| compound | symmetry | case | method | remark | result | lab value |
|---|---|---|---|---|---|---|
| Re-Ir compound ReIr₃ | P6₃/mmc, No. 194 | - | OFR2 | doubtful: it includes the strain energy of another functional's geometry | formation energy per atom -0.13 eV atom⁻¹ | - |
| HgSe (mercury selenide) | R3m, No. 160 | on the lattice of CdSe | DFT-r2SCAN | - | mean nearest-neighbour (NN) spacing 2.656 Å; mean distance d_avg of the 4 nearest atoms from the Hg site 2.656 Å | - |
| AsTeBr | P6₃mc, No. 186 | - | r2SCAN+D3(BJ) | - | electron effective mass 0.25 m0 | - |
| Mg₂Cd₂Sn₂Se₅S | Cm, No. 8 | - | AM05 | doubtful: it includes the strain energy of another functional's geometry | formation energy per atom -0.68 eV atom⁻¹ | - |
| Zr-Rh-Cu-Al compound Zr₃RhCu₂Al₃ | P6̄2m, No. 189 | - | DFT-r2SCAN | - | formation energy per atom -0.65 eV atom⁻¹ | - |
| Ba₂Al₃GaO₈ (barium aluminum gallium oxide) | P1, No. 1 | - | DFT-PBEsol | - | mean atomic volume 15.0 Å³/atom | - |
| Sr₄Br₃ClI₄ | P1, No. 1 | - | rVV10 | - | G_VRH 6.08 GPa; Young's modulus E in the Hill approximation 15.99 GPa; maximum zone-centre vibrational frequency of the computational cell 172.0 cm⁻¹; Poisson's ratio from the Hill-averaged bulk and shear moduli 0.315; direction-averaged hole mass mh (harmonic mean) 0.916 m0 | - |
| HfTaF6 | Fm-3m | - | vdW-DF3-opt2 | doubtful: a missing or small moment may come from starting with too little spin, or none | formation energy per atom -2.89 eV atom⁻¹ | - |
| LaCo₂Ga₂B (lanthanum cobalt gallium boride) | P4/mmm, No. 123 | - | DFT-HSE06 | - | lowest zone-centre optic mode frequency (negative when imaginary) 112.2 cm⁻¹ | - |
| Cd₄SSeTe₂ | P3m1, No. 156 | - | PET-OMAD-S (machine-learned potential) | - | lowest zone-centre optic mode frequency (negative when imaginary) 24.40 cm⁻¹ | - |
| CsPN₂ | Fd3̄m, No. 227 | - | N12-SX | - | computed VBM–CBM gap 4.67 eV | - |
| CdZn₃O₄ (cadmium zinc oxide) | P4̄m2, No. 115 | -1% uniaxial strain along [001] | DFT-HSE06 | - | average strain perpendicular to the loading direction 0.447 % | - |
| 2H-VTe₂ | P6₃/mmc, No. 194 | - | r2SCAN+rVV10+SOC | - | total magnetic moment per atom 0.34 μ_B/atom | - |
| Be₃Hg₂SSe₄ | R3m, No. 160 | - | BEEF-vdW | - | mean atomic volume 21.8 Å³/atom | - |
| Ti-In-Ga compound Ti₆InGa | P6̄m2, No. 187 | - | DFT (LDA) | - | mean atomic volume 16.1 Å³/atom | - |
| KBaSb (potassium barium antimonide) | P4/nmm, No. 129 | - | mBJ | - | computed direct band gap 1.735 eV | - |
| Mo2O2IBr3 | P1 | - | HISS | doubtful | maximum site-projected spin moment 1.129 μB | - |
| Al₃B₂P₄Sb | R3m, No. 160 | - | MACE-MPA-0 (machine-learned potential) | - | G_VRH 23.21 GPa; Young's modulus E in the Hill approximation 63.57 GPa; C11 106.0 GPa; C12 53.54 GPa; C13 74.74 GPa; C33 130.2 GPa | - |
| YNi₂Si₂ (yttrium nickel silicide) | I4/mmm, No. 139 | - | PET-OMAD-S (machine-learned potential) | - | mean atomic volume 14.6 Å³/atom | volume 14.97 Å³/atom (diffraction) |
| SiO₂ | I4̄, No. 82 | - | DFT-r2SCAN | - | formation energy per atom -3.01 eV atom⁻¹ | SiO2 (α-quartz, P3221): formation enthalpy -910.7 kJ/mol (298 K) |
| Hf-Cr compound Hf₄Cr | I4/m, No. 87 | - | DFT-HSE06 | - | formation energy per atom 0.28 eV atom⁻¹ | - |
| BeZn₃Te₃S | Cm, No. 8 | - | DFT-PBEsol | - | polycrystalline longitudinal sound velocity 4.277 km s⁻¹; S-wave velocity of the polycrystalline material 2.361 km s⁻¹; elastic Debye temperature θD 271.8 K | - |
| GeS₂ | Pnnm, No. 58 | - | optB88-vdW | - | mean atomic volume 23.2 Å³/atom | GeS2 (I-42d): volume 22.88 Å³/atom (diffraction) |
| MoTiSe₄ (molybdenum titanium selenide) | P6̄m2, No. 187 | - | r2SCAN+rVV10 | doubtful; without LO-TO splitting | maximum zone-center phonon frequency (no LO-TO splitting) 339 cm⁻¹ | - |
| NaZn₂AlTe₄ (sodium zinc aluminum telluride) | I4̄2m, No. 121 | - | DFT-PBEsol | doubtful | static dielectric constant ε0 10.4 | - |
| MgCdAs₄ (magnesium cadmium arsenide) | F222, No. 22 | 1 + 1 superlattice | DFT-r2SCAN | - | computed VBM–CBM gap 1.22 eV | - |
| SrZrP₂O₈ | P3̄m1, No. 164 | - | DFT-PBEsol | - | elastic Debye temperature θD 472.4 K | - |
| CuHg2AlSe4 | I-42m | - | MACE-MPA-0 (machine-learned potential) | - | lowest zone-centre optic mode frequency (negative when imaginary) 28.64 cm⁻¹ | - |
| V₂CuS₄ (vanadium copper sulfide) | Imm2, No. 44 | at 20 GPa | HSEsol | - | electronic DOS in a window of about ±0.2 eV centered on the Fermi energy 0.432 states/eV per atom | - |
| In₃Al₃P₂Sb₄ | P3m1, No. 156 | - | DFT-PBEsol | - | mean atomic volume 28.7 Å³/atom | - |
| Ti-Hg compound TiHg | P4/nmm, No. 129 | - | HISS | without LO-TO splitting | maximum zone-center phonon frequency (no LO-TO splitting) 302 cm⁻¹ | - |
| Mg4SnS3Se2 | Imm2 | - | HISS | - | computed VBM–CBM gap 1.53 eV | - |